DFT results

Mg3Al2Si3O12 [Ia-3d] / r2SCAN+rVV10 / elastic constant C33: 308 GPa / elastic constant C44: 95.6 GPa / elastic constant C66: 95.6 GPa; vs measured: C44 = 92 GPa (pyrope, single crystal, 298 K, adiabatic)
BaNd2CuO5 [P4/mbm] / PBE / energy of formation: -2.55 eV/atom
FeB-type lanthanum monosilicide / PBE / volume: 25.7 Å³/atom; vs measured: volume = 25.16 Å³/atom (diffraction)
LaVI5O16 [P21/c] / HSEsol / net moment: 0.04 μB/atom
Sr5Nb4O15 [P-3c1] / r2SCANh / calculated band gap: 4.26 eV; vs measured: optical gap = 4.04 eV (at an unstated temperature, from the onset of diffuse reflectance, on a powder)
Fe7C3 [Pnma] / RPBE / energy of formation: 0.10 eV/atom
rhombohedral antimony telluride [R-3m] / BLYP (remark: it relaxed far from the starting structure; the highest polar mode's) / TO phonon at Γ: 144 cm⁻¹
Ti3GeC2 MAX phase / HSE06+D3 / isotropic shear modulus: 165 GPa / isotropic Young's modulus: 394 GPa / isotropic Poisson's ratio: 0.196 / elastic constant C11: 431 GPa / elastic constant C12: 111 GPa / elastic constant C13: 113 GPa; vs measured: shear modulus = 142 GPa, Young's modulus = 343 GPa (312 MAX phase), Poisson's ratio = 0.19
triiron phosphide [I-4] / r2SCAN / spin moment of Fe: 2.67 μB; vs measured: ordered moment = 1.25 μB (Fe3P type, for Fe, Fe(III) site, neutron diffraction)
chalcopyrite cadmium germanium arsenide [I-42d] / BLYP / volume: 28.0 Å³/atom
aluminum antimonide / PBE0 / electronic permittivity: 9.74; vs measured: electronic permittivity = 10.24 (300 K)
buetschliite (K2Ca(CO3)2) / PBEsol, Reuss's bound, as under hydrostatic pressure / bulk modulus: 44 GPa; vs measured: bulk modulus = 48.8 GPa (single crystal, 298 K, single-crystal synchrotron XRD in helium to 6 GPa)
KAg2SbS3 [P-1] / r2SCAN0 / energy of formation: -0.61 eV/atom
Sm2Mn3Sb4S12 [C2/m] / r2SCAN / volume: 22.1 Å³/atom; vs measured: volume = 22.05 Å³/atom (293 K, diffraction)
orthorhombic arsenic pentoxide / r2SCAN+D3 / energy of formation: -1.24 eV/atom; vs measured: formation enthalpy = -924.9 kJ/mol
orthorhombic VIr / SCAN / energy of formation: -0.72 eV/atom
cementite-type Pd3Si / rVV10 / lattice constant a: 5.915 Å / lattice constant b: 7.671 Å / lattice constant c: 5.357 Å; vs measured: a = 5.735, b = 7.555, c = 5.26 Å (diffraction, on the paper's own axes)
LiBa4Ga5Se12 [P-421c] / vdW-DF-cx / lattice constant a: 13.591 Å / lattice constant c: 6.503 Å; vs measured: a = 13.591, c = 6.515 Å (93 K, diffraction)
α-ZrCr2 / r2SCANh / spin moment of Cr: 3.27 μB
orthorhombic germanium selenide / r2SCANh / volume: 24.7 Å³/atom; vs measured: volume = 22.57 Å³/atom (diffraction)
beta-lead fluoride / rVV10 (remark: without LO-TO splitting) / top optical phonon: 249 cm-1; vs measured: highest zone-centre phonon = 257 cm⁻¹ (300 K, Raman scattering)
lacunar spinel GaV4Se8 [F-43m] / PBEsol / volume: 19.5 Å³/atom; vs measured: volume = 20.02 Å³/atom (diffraction)
K2CrO4 [Pnma] / LAK / energy of formation: -2.17 eV/atom; vs measured: formation enthalpy = -1403.7 kJ/mol, or -2.0783 eV/atom (298 K)
D023 zirconium trialuminide [I4/mmm] / r2SCAN / volume: 17.2 Å³/atom; vs measured: volume = 17.34 Å³/atom (diffraction)